Calculated properties

crystal	symmetry	case	method	remark	result	expt.
SnSi2Ge3	Cm	-	GGA-PBE	doubtful: it includes the strain energy of another functional's geometry	heat of formation 0.1 eV atom⁻¹	-
C6Si5Sn	P3m1, No. 156	-	GFN1-xTB (tight binding)	-	harmonic mean of the directional hole effective masses 1.193 m₀	-
IPW	P-6m2, No. 187	-	r²SCAN	-	electronic density of states near the Fermi level (within about 0.2 eV) 0.746 states/eV per atom	-
HInO2	Pmn21, No. 31	+3% uniaxial strain along [001]	GGA-PBEsol	-	energy difference ΔE with respect to the unstrained lattice 4.331 meV/atom; tension-positive uniaxial stress 4.836 GPa	-
Au4MnWO6	P-1	-	PBE+U	-	magnetic moment per atom 0.2 μB/atom	-
CaO4Sn3	-	sheet	HSE06@PBE	-	calculated smallest valence-to-conduction band gap at the same k-point 2.605 eV	-
chalcopyrite magnesium silicon nitride	-	-0.75% uniaxial strain along [110]	GGA-PBE	-	calculated smallest valence-to-conduction band gap at the same k-point 3.712 eV	MgSiN2 (Pna21): smallest direct gap = 6.35 eV (film, optical transmittance)
SnS (tin(II) sulfide)	Pnma, No. 62	-1.6% biaxial strain in the (010) plane	GGA-PBEsol	without LO-TO splitting	highest optical phonon frequency at Γ 281 cm-1	-